Simulation summary

Compound & Space group & Case & Method & Remark & Result & experimental value \\
\hline
Al$_3$Zn$_3$As$_2$PS$_3$ & Cm & - & PBEsol & - & mass per unit volume 3.710 g cm⁻³; average nearest-neighbor distance ⟨d$_{NN}$⟩ 2.341 Å; unit cell dimension a 6.742 Å; cell parameter along the b axis 11.68 Å; unit cell dimension c 6.689 Å; ∠(a, c) of the conventional cell 109.6 ° & - \\
YHfTiRh3 & I4/mmm, #139 & - & SCAN+rVV10 & doubtful: it includes the strain energy of another functional's geometry & formation energy -0.96 eV per atom & - \\
NiMoSrP$_2$ (100) surface & I-4m2 & 5.8 Å slab & HISS & doubtful & work function 3.95 eV & - \\
BaB6 & Pm-3m & - & r2SCAN & - & mean atomic volume 11.1 Å³ per atom & volume 11.11 Å³/atom (diffraction) \\
Ti$_4$As$_3$ & I-43d & Ti-site vanadium, sublattice concentration 1/16 & PBEsol & - & mean density of states in a window of roughly ±0.4 eV centred on E$_F$ 0.799 states/eV per atom & - \\
NiHf$_6$Te$_2$ & P31m & Se$_\text{Te}$, sublattice concentration 1/6 & AM05 & doubtful: it includes the strain energy of another functional's geometry & substitution energy E$_{sub}$ -0.56 eV & - \\
Au9AgIn2 & P4/mmm & Ni substituting for Au (site 2 of 4), 1 in 18 & PET-OMat-S (machine-learned potential) & - & substitution energy E$_{sub}$ 0.16 eV & - \\
Nb$_2$Te$_3$ (100) surface & C2/m & 6.2 Å slab & PBEsol & - & surface energy σ 0.16 J/m^2 & - \\
AlZn$_2$AgAu$_4$ & R-3m & - & AM05 & - & mean density of states in a window of roughly ±0.4 eV centred on E$_F$ 0.261 states/eV per atom & - \\
Lu$_2$S$_2$Te (010) surface & Immm & 5.2 Å slab & HSE06 & - & calculated direct band gap 3.322 eV & - \\
Zr$_3$C$_2$N & - & thin (10-10)-oriented layer, roughly 8 Å in thickness, a {211} face of the cubic parent, outermost carbon substituted with boron & HSE06 & - & mean density of states in a window of roughly ±0.2 eV centred on E$_F$ 0.407 states/eV per atom & - \\
KCuC$_{2}$ & No. 131 & Rb replacing K, 1 out of 8 & r2SCAN & - & unit cell dimension a 4.889 Å; unit cell dimension c 7.638 Å; mean dopant–neighbour distance over the 8 closest atoms 3.239 Å; volume change per atom 1.290 % & - \\